| Compound | Symmetry | System | Method | Atomic volume [Å³/atom] | measured |
|---|---|---|---|---|---|
| α-Ta$_2$C | P$\bar{3}$m1, #164 | biaxial ε$_∥$ = +1%, (0001) plane | DFT-PBE | 14.2 | unstrained Ta2C (P-3m1): volume 13.77 Å³/atom (293 K, diffraction) |
| Ba$_3$BPO$_3$ | P6$_3$/mmc, #194 | biaxial ε$_∥$ = +1%, (0001) plane | PET-MAD-S 1.6+D3(BJ) (machine-learned potential) | 22.2 | unstrained Ba3BPO3 (P63/mmc): volume 22.13 Å³/atom (diffraction) |
| Sc$_2$InAlN$_4$ | C2/m, #12 | - | DFT (LDA) | 10.6 | - |
| NiAl2O4 | Fd-3m | -1.5% uniaxial strain along [110] | rigid-ion Morse (force field) | 9.3 | - |
| BaSb$_2$ | P2$_1$/m, #11 | -3% uniaxial strain parallel to [010] | DFT-PBE | 36.1 | - |
| simple cubic Bi | Pm-3m | - | DFT-PBE | 35.2 | Bi (R-3m): volume 35.38 Å³/atom (diffraction) |
| BaMnPAs | I4/mmm | +0.8% biaxial strain in the (110) plane | PET-OMat-S (machine-learned potential) | 22.4 | - |
| ZrAu$_2$ | I4/mmm, #139 | - | DFT-PBEsol | 18.2 | - |
| InAl$_3$O$_6$ | R3, #146 | biaxial ε$_∥$ = +1%, (0001) plane | PBEsol+D3(BJ) | 9.5 | - |
| Fe5CdO8 | F-43m | - | DFT-PBE | 11.5 | - |
| RuIrNiSi$_6$ | Imm2, #44 | - | DFT-PBEsol | 14.3 | - |
| SiNiGe | P63/mmc | - | SevenNet-l3i5 (machine-learned potential) | 13.9 | - |
| NaYZn6P5 | I4mm | - | DFT-PBE | 18.8 | - |
| Ga7P4As3 | Cm | - | PET-OMAD-S (machine-learned potential) | 21.2 | - |
| Ca$_2$OsH$_6$ | Fm$\bar{3}$m, #225 | biaxial ε$_∥$ = +1%, (110) plane | MACE-MPA-0 (machine-learned potential) | 10.8 | - |
| MoAl$_5$ | P6$_3$22, #182 | - | DFT-PBE | 15.5 | volume 15.43 Å³/atom (diffraction) |
| orthorhombic SrZrO$_3$ | Pnma, #62 | biaxial ε$_∥$ = +1.5%, (001) plane | DFT-PBEsol | 13.9 | unstrained SrZrO3 (Pnma): volume 13.79 Å³/atom (diffraction) |
| zinc-blende CdS | F$\bar{4}$3m, #216 | biaxial ε$_∥$ = +0.75%, (110) plane | Stillinger-Weber (force field) | 25.1 | unstrained CdS (F-43m): volume 24.81 Å³/atom (diffraction) |
| tetragonal BaNi2As2 | I4/mmm | +2.25% biaxial strain in the (001) plane | MACE-MPA-0 (machine-learned potential) | 20.6 | - |
| orthorhombic TiPd martensite | - | - | PET-MAD-S 1.6 (machine-learned potential) | 15.4 | TiPd (Pm-3m): volume 16.08 Å³/atom (diffraction) |
| CaSc$_2$HfO$_6$ | R32, #155 | - | SevenNet-l3i5 (machine-learned potential) | 12.5 | - |
| Mg$_2$Co$_3$Ni$_3$C$_2$ | Pmmm, #47 | - | DFT-PBEsol | 10.5 | - |
| CaYPS | P4/mmm, #123 | biaxial ε$_∥$ = -2.4%, (100) plane | TPSS | 22.2 | - |
| Co$_2$Ni$_3$Si$_{10}$ | C2/m, #12 | biaxial ε$_∥$ = +2%, (001) plane | PET-OMat-S (machine-learned potential) | 13.2 | - |